Simulation summary

Compound & Space group & System & Theory & Result & lab value \\
\hline
diiron arsenide & P4/nmm, no. 129 & - & PBEsol & length of lattice vector a 3.590 Å; length of lattice vector c 5.778 Å; mass density 8.322 g/cm³; average nearest-neighbor distance 2.369 Å & a = 3.63, c = 5.98 Å (C38) \\
Ni2GeSi & P21/m & +2% biaxial strain in the (001) plane & PBEsol & length of lattice vector a 5.343 Å; b-axis length 3.440 Å; length of lattice vector c 11.03 Å; mass density 7.146 g/cm³; average nearest-neighbor distance 2.306 Å; smallest first-neighbour distance of nickel 2.276 Å & - \\
PbGeCSi & P3m1 & - & PBEsol & length of lattice vector a 3.818 Å; length of lattice vector c 12.52 Å; mass density 6.721 g/cm³; average nearest-neighbor distance 2.218 Å; smallest first-neighbour distance of carbon 1.878 Å; longest C–X distance (X = first-shell neighbor) 2.326 Å & - \\
In3ScO6 & R3, no. 146 & - & PBE & length of lattice vector a 5.523 Å; length of lattice vector c 14.71 Å; mass density 6.221 g/cm³; average nearest-neighbor distance 2.127 Å; smallest first-neighbour distance of scandium 2.089 Å; longest Sc–X distance (X = first-shell neighbor) 2.216 Å & - \\
Ta3NbC4 & C2/m & +0.5% uniaxial strain along [001] & r²SCAN & length of lattice vector a 10.48 Å; b-axis length 3.158 Å; length of lattice vector c 5.505 Å; mass density 12.67 g/cm³; average nearest-neighbor distance 2.232 Å; smallest first-neighbour distance of niobium 2.251 Å & - \\
WSiC2 & Cm, no. 8 & -0.5% uniaxial strain along [100] & r²SCAN & length of lattice vector a 26.78 Å; b-axis length 3.089 Å; length of lattice vector c 5.611 Å; mass density 8.457 g/cm³; average nearest-neighbor distance 1.917 Å; smallest first-neighbour distance of carbon 1.823 Å & - \\
NbSTe & - & freestanding sheet & PBE & length of lattice vector a 3.523 Å; average nearest-neighbor distance 2.588 Å; thickness between the outermost atoms 3.359 Å & - \\
BNT & R3, no. 146 & at 4 GPa & LDA & length of lattice vector a 5.363 Å; length of lattice vector c 13.19 Å; mass density 6.421 g/cm³; average nearest-neighbor distance 1.959 Å & Na0.5Bi0.5TiO3 (alloy, rhombohedral perovskite, R3c) at ambient pressure: density = 6.01 g/cm³ (ceramic, X-ray density, powder XRD Rietveld) \\
CuSbS2 & R-3m & - & PBEsol & length of lattice vector a 3.777 Å; length of lattice vector c 17.62 Å; mass density 5.708 g/cm³; average nearest-neighbor distance 2.577 Å & CuSbS2 (orthorhombic, Pnma): density = 4.98 g/cm³ \\
Sr2GaTaN4 & P4mm, no. 99 & - & PBEsol & length of lattice vector a 3.894 Å; length of lattice vector c 7.872 Å; mass density 6.705 g/cm³; average nearest-neighbor distance 2.082 Å & - \\
VGe3 & Pm-3n, no. 223 & - & PBEsol & length of lattice vector a 5.013 Å; mass density 7.088 g/cm³; average nearest-neighbor distance 2.580 Å; smallest first-neighbour distance of germanium 2.506 Å; longest Ge–X distance (X = first-shell neighbor) 3.070 Å & - \\
TlO4Cl & F-43m, no. 216 & - & PBE & length of lattice vector a 7.803 Å; mass density 4.248 g/cm³; average nearest-neighbor distance 1.773 Å; smallest first-neighbour distance of oxygen 1.472 Å; longest O–X distance (X = first-shell neighbor) 1.472 Å & a = 7.7 Å (cubic KClO4 type, form stable above 266 C); TlO4Cl (orthorhombic, Pnma): density = 4.8 g/cm³ \\
ordered Ge2.5Si0.5C & R3m, no. 160 & - & PBEsol & length of lattice vector a 3.582 Å; length of lattice vector c 35.92 Å; mass density 5.183 g/cm³; average nearest-neighbor distance 2.121 Å; smallest first-neighbour distance of carbon 1.982 Å; longest C–X distance (X = first-shell neighbor) 2.150 Å & - \\
NbAl2 & I4/mmm & - & PBEsol & length of lattice vector a 3.091 Å; length of lattice vector c 10.12 Å; mass density 5.041 g/cm³; average nearest-neighbor distance 2.734 Å; smallest first-neighbour distance of niobium 2.790 Å; longest Nb–X distance (X = first-shell neighbor) 3.329 Å & - \\
Ti2PtCu & P4/mmm, no. 123 & - & PBEsol & length of lattice vector a 3.142 Å; length of lattice vector c 5.944 Å; mass density 10.03 g/cm³; average nearest-neighbor distance 2.657 Å & - \\
Na2SrV4O12 & P4/nbm, no. 125 & - & PBEsol & length of lattice vector a 10.55 Å; length of lattice vector c 4.994 Å; mass density 3.162 g/cm³; average nearest-neighbor distance 1.808 Å; smallest first-neighbour distance of vanadium 1.651 Å; longest V–X distance (X = first-shell neighbor) 1.796 Å & a = 10.634, c = 4.962 Å (powder diffraction) \\
InGa5Se4S2 & Cm & +3.6% biaxial strain in the (100) plane & PBE+D3(BJ) & length of lattice vector a 15.89 Å; b-axis length 3.902 Å; length of lattice vector c 12.24 Å; mass density 4.677 g/cm³; average nearest-neighbor distance 2.438 Å; smallest first-neighbour distance of indium 2.530 Å & - \\
Ba5MoV4O15 & Cmmm, no. 65 & - & PBE+U & length of lattice vector a 5.732 Å; b-axis length 28.60 Å; length of lattice vector c 4.006 Å & - \\
Sr4Ni6WO16 & Fmm2, no. 42 & - & PBE+U & length of lattice vector a 13.85 Å; b-axis length 13.87 Å; length of lattice vector c 9.828 Å & - \\
MnZn5O6 & P3m1, no. 156 & +1.5% uniaxial strain along [11-20] & PBE & length of lattice vector a 3.303 Å; length of lattice vector c 15.93 Å; mass density 5.218 g/cm³; average nearest-neighbor distance 2.013 Å; smallest first-neighbour distance of manganese 2.035 Å; longest Mn–X distance (X = first-shell neighbor) 2.047 Å & - \\
B6N5P & P-6m2, no. 187 & - & r²SCAN+D3(BJ) & length of lattice vector a 2.646 Å; length of lattice vector c 20.23 Å; mass density 2.246 g/cm³; average nearest-neighbor distance 1.527 Å; smallest first-neighbour distance of boron 1.527 Å; longest B–X distance (X = first-shell neighbor) 1.527 Å & - \\
Nb6Fe16Si7 & Fm-3m, no. 225 & - & PBE & length of lattice vector a 11.22 Å & - \\
PdNiSi2 & P21/m, no. 11 & -0.75% biaxial strain in the (001) plane & PBEsol & length of lattice vector a 5.319 Å; b-axis length 3.370 Å; length of lattice vector c 5.889 Å; mass density 6.962 g/cm³; average nearest-neighbor distance 2.327 Å; smallest first-neighbour distance of palladium 2.429 Å & - \\
CrTiCN & Cm, no. 8 & +1.2% uniaxial strain along [010] & PBE & length of lattice vector a 5.117 Å; b-axis length 3.058 Å; length of lattice vector c 5.095 Å; mass density 5.581 g/cm³; average nearest-neighbor distance 2.075 Å; smallest first-neighbour distance of carbon 2.046 Å & - \\